Simulation summary

1. BaMnSb2 (I4/mmm), -0.75% uniaxial strain along [110]: MACE-MPA-0 (machine-learned potential) volume 31 Å3/atom; vs observed: unstrained BaMnSb2 (I4/mmm): volume = 31.22 Å³/atom (diffraction)
2. GaAlN2 (P4/mmm), +1.6% biaxial strain in the (001) plane, other dimensions held: PBEsol (remark: without LO-TO splitting) highest phonon wavenumber at q = 0 (without LO–TO splitting) 629 cm^-1
3. Ge₃Si (P3m1, trigonal), (0001) biaxial strain, ε = -1.5%: PBE (remark: doubtful: the gap is so narrow that the bands may be inverted) CBM effective mass 0.18 mₑ
4. indium gallium arsenide (InGaAs₂) (P3m1, trigonal), (10-10) biaxial strain, ε = -3%: PBEsol+D3(BJ) calculated band gap 0.0 eV; vs observed: Ga0.5In0.5As (alloy): band gap = 0.8 eV (polycrystal, 100 K, direct, n = 5e16 to 2.5e18 cm-3, photoconductivity)
5. lithium vanadium fluoride (LiVF₄) (I4₁/a, tetragonal), spins antiparallel between neighbouring (001) planes: PBEsol unit cell dimension a 4.851 Å, lattice parameter c 9.711 Å, calculated density 3.892 g/cc, ⟨dNN⟩ 1.949 Å
6. lead strontium niobium oxide (PbSrNb₂O₆) (P4/mmm, tetragonal), (001) biaxial strain, ε = +1.2%: r2SCAN unit cell dimension a 4.091 Å, lattice parameter c 8.053 Å, calculated density 7.103 g/cc, ⟨dNN⟩ 2.194 Å, shortest Pb–X distance (X in the first shell) 2.893 Å, first-shell Pb bond distance (max.) 2.901 Å
7. barium aluminum silicide (BaAlSi) (P-6m2, hexagonal): r2SCAN bulk modulus 52 GPa
8. Al4AsN3 (Cm): LDA volume 13 Å3/atom
9. NbTi2Se6 (C2/m): LDA (remark: doubtful: it includes the strain energy of another functional's geometry) formation energy from the elements -1.1 eV atom⁻¹
10. InGaSb2 (Cm), +1.2% biaxial strain in the (100) plane: PBEsol unit cell dimension a 23.06 Å, b-axis length 4.518 Å, lattice parameter c 7.842 Å, calculated density 5.546 g/cc, ⟨dNN⟩ 2.707 Å, shortest In–X distance (X in the first shell) 2.802 Å
11. CdGe2Br6 (P-3m1): LDA (remark: doubtful: it includes the strain energy of another functional's geometry) formation energy from the elements -0.9 eV atom⁻¹
12. hexagonal diamond tin: PBEsol volume 35 Å3/atom; vs observed: Sn (I41/amd): volume = 27.05 Å³/atom (diffraction)
13. Sc2YN3 (I4/mmm), on the lattice of Sc2InN3: PBEsol ⟨dNN⟩ 2.193 Å, average nearest-neighbor distance at the 6-coordinate Y site 2.293 Å
14. Li2TaNbO6 (R3): mBJ directional harmonic mean hole mass ⟨1/mh*⟩⁻¹ 2.540 mₑ
15. manganese cobalt phosphide (MnCoP) (Pnma, orthorhombic), (001) biaxial strain, ε = -0.75%: PBE volume 11 Å3/atom; vs observed: unstrained MnCoP (Pnma): volume = 11.64 Å³/atom (diffraction)
16. WMo3S4Se4 (Pm): GFN1-xTB (tight binding) (remark: doubtful: it relaxed to a cell whose proportions differ from the given one's by over 8%) directional harmonic mean hole mass ⟨1/mh*⟩⁻¹ 0.980 mₑ